Simulation summary

ordered GaP0.5As0.5 (space group Pmn21)
functional: PET-OMAD-S (machine-learned potential)
bulk modulus B: 70 GPa

Li3NbTe2S2 (space group Cmm2)
functional: PBE
bulk modulus B: 10 GPa

Fe (iron) (space group Fm-3m)
functional: PBE
remark: doubtful
bulk modulus B: 285 GPa
experiment: Fe (phase not stated): bulk modulus = 168 GPa (single crystal, 77 K, from single-crystal elastic constants)

CsCl-type YCu
functional: r2SCAN
bulk modulus B: 75 GPa
experiment: bulk modulus = 70.5 GPa (single crystal, from single-crystal elastic constants)

ordered AlP0.2As0.8 (space group R3m)
functional: PBE
bulk modulus B: 70 GPa

Co2Ni2SiGe (space group Pm)
functional: MACE-MPA-0 (machine-learned potential)
bulk modulus B: 192 GPa

FeCo2Ni (space group P4/mmm)
functional: MEAM (force field)
bulk modulus B: 224 GPa

Zn2SiGeAs4 (space group I-4)
functional: r2SCAN
bulk modulus B: 73 GPa

ordered Zn0.75Cd0.25O (space group P-43m)
functional: SevenNet-l3i5 (machine-learned potential)
bulk modulus B: 122 GPa

TaRu2Al (space group P4/mmm)
functional: PET-OMAD-S (machine-learned potential)
bulk modulus B: 233 GPa

CrTiHfN3 (space group Imm2)
functional: MACE-MPA-0 (machine-learned potential)
bulk modulus B: 218 GPa

Pt5Rh3 (space group I4/mmm)
functional: PBEsol
bulk modulus B: 291 GPa